Al15Ti8O36(AsO4) [Pm] | HSE | calculated band gap E_g 2.72 eV
TiNbTe4 [Cmcm] | a learned potential, on a structure that the potential relaxed and DFT didn't | volume of the MLFF-optimized structure without DFT optimization 26.60 A^3/atom | MLFF formation energy E_form of the MLFF-optimised structure without DFT re-optimisation -0.603 eV/atom | energy relative to competing phases from a machine-learning potential, on a geometry optimized with the potential but not with DFT 75 meV per atom
PbHf2O6 [P42/mnm], (101) surface | r²SCAN+rVV10 | surface formation energy 1.61 J/m2
Na2ScRhSi4O12 [P2/c] | r²SCAN | bulk modulus B_0 121 GPa
TaCoNi2 [Amm2] | r²SCAN | mean atomic volume 11.9 A^3/atom
InAs [P42/mnm] | r²SCAN+rVV10 | mean atomic volume 29.6 A^3/atom [expt.: InAs (F-43m): volume 27.79 Å³/atom (diffraction)]
Mn5Ge4O18 [C2/m] | r²SCAN | G-modulus 120 GPa | E 307 GPa
MgZrRu2 [Fm-3m], (110) surface | r²SCAN | surface formation energy 2.02 J/m2
OsGe2 [Cmce] | r²SCAN+rVV10 | bulk modulus B_0 172 GPa
Ba7Cu2Bi [Cmc2_1] | r²SCAN+rVV10 | G-modulus 8 GPa | E 21 GPa
RbY21Ni14Si14Cl14 [P-3] | r²SCAN+rVV10 | enthalpy of formation -1.42 eV/atom
TiHg [P4/nmm], no spin | r²SCAN | mean atomic volume 19.0 A^3/atom [expt.: TiHg (P4/mmm): volume 18.29 Å³/atom (diffraction)]